{"formula": "Zr10Hg3Sb3", "sg": "P-62m, No. 189", "xc": "r²SCAN", "density [g/cc]": 8.72, "signed distance to the hull of all other phases (positive above) [meV per atom]": -2, "cohesive energy of the solid [eV/atom]": 4.65, "DOS at E_F [per eV per atom]": 0.48}
{"formula": "LiCuSe2", "sg": "P2_1/c, No. 14", "xc": "HSE", "calculated minimum direct band gap [eV]": 1.52, "calculated E_gap with SO coupling [eV]": 1.14}
{"formula": "BaSiO3", "sg": "R-3m, No. 166", "xc": "r²SCAN", "high-frequency dielectric constant": 3.66, "minimum optical phonon frequency at q = 0 [cm^-1]": 111, "highest zone-centre phonon wavenumber with the longitudinal-optical (LO) correction [cm^-1]": 813}
{"formula": "Sr3Ir2O7", "sg": "P2/c, No. 13", "xc": "HSE", "calculated minimum direct band gap [eV]": 1.34, "expt.": "Sr3Ir2O7 (I4/mmm): smallest direct gap = 0.3 eV (single crystal, 10 K, optical conductivity from ab-plane reflectivity)"}
{"formula": "wurtz-stannite Ag2CdSiS4", "case": "O in an interstitial position", "xc": "r2SCAN, against HSE06's band edges", "defect acceptor level above the valence band edge [eV]": 1.80, "distance of the deepest charge transition level from the closer band edge [eV]": 0.40}
{"formula": "ScPdZn", "sg": "Cmcm", "xc": "r²SCAN", "volume per atom [Å3/atom]": 17.1}
{"formula": "cubic TiC", "case": "(100) surface plane", "xc": "RPBE", "remark": "on (100), O next to Ti, H to C", "RPBE dissociative adsorption energy of H2O (adjacent fragments) [eV]": -0.08}
{"formula": "ordered Zr0.25Ti0.75N", "sg": "Cmmm, No. 65", "xc": "r²SCAN", "volume per atom [Å3/atom]": 10.2}
{"formula": "wurtzite AlN", "xc": "r²SCAN", "volume per atom [Å3/atom]": 10.4, "expt.": "volume = 10.43 Å³/atom (diffraction)"}
{"formula": "InTa7O19", "sg": "P-6c2, No. 188", "xc": "HSE", "calculated band gap E_g [eV]": 3.69}
{"formula": "La28CoPd11", "sg": "Cm, No. 8", "xc": "r²SCAN", "density [g/cc]": 6.95, "signed distance to the hull of all other phases (positive above) [meV per atom]": 3, "cohesive energy of the solid [eV/atom]": 4.49, "DOS at E_F [per eV per atom]": 1.00}
{"formula": "Ga7AsSe20", "sg": "Cm, No. 8", "case": "(010) surface plane", "xc": "r2SCAN+rVV10", "remark": "perhaps lowered by a distortion", "E_surf [J m-2]": 0.47}
{"formula": "YAG (Y3Al5O12)", "xc": "HSE", "calculated band gap E_g [eV]": 6.29, "expt.": "band gap = 8.0 eV"}
{"formula": "ordered Mg0.5Zn0.5Te0.5Se0.5", "sg": "P3m1, No. 156", "xc": "a fit to the RPA's screening (on r2SCAN's bands)", "range-separation parameter [Å⁻¹]": 1.14}
{"formula": "LaCCl", "sg": "C2/m", "xc": "r2SCAN+D4", "volume per atom [Å3/atom]": 23.4}
{"formula": "YVO3", "sg": "Pnma", "xc": "r2SCAN+U", "minimum optical phonon frequency at q = 0 [cm^-1]": 117}
{"formula": "Ca2Ni9Ga", "sg": "Cmmm", "xc": "r²SCAN", "volume per atom [Å3/atom]": 13.6}
{"formula": "PbZrO4", "sg": "P2/c, No. 13", "case": "(111) surface plane", "xc": "r2SCAN+rVV10", "E_surf [J m-2]": 1.27}
{"formula": "Zr2TlC", "sg": "P6_3/mmc, No. 194", "case": "(0001) surface plane", "xc": "the study of adsorption in HSE06+D4 (starting from r2SCAN's structures)", "ΔE_H* (HSE06+D4) [eV]": -1.69}
{"formula": "LaNbO3(TeO3)", "sg": "P-1, No. 2", "case": "(110) surface plane", "xc": "r²SCAN", "VBM depth below vacuum [eV]": 6.52}
{"formula": "Nb5Bi", "sg": "Cmmm, No. 65", "xc": "r²SCAN", "B_0 [GPa]": 165}
{"formula": "BaGaAlTe4", "sg": "P4/nbm", "xc": "r2SCAN+rVV10", "volume per atom [Å3/atom]": 35.1}
{"formula": "Sr2SiO4", "sg": "Pnma, No. 62", "case": "(011) surface plane", "xc": "r²SCAN", "remark": "perhaps lowered by a distortion", "E_surf [J m-2]": 1.01}
{"formula": "BaAu3Ge", "sg": "I4mm, No. 107", "xc": "r²SCAN", "total magnetic moment per atom [Bohr magnetons per atom]": 0.00}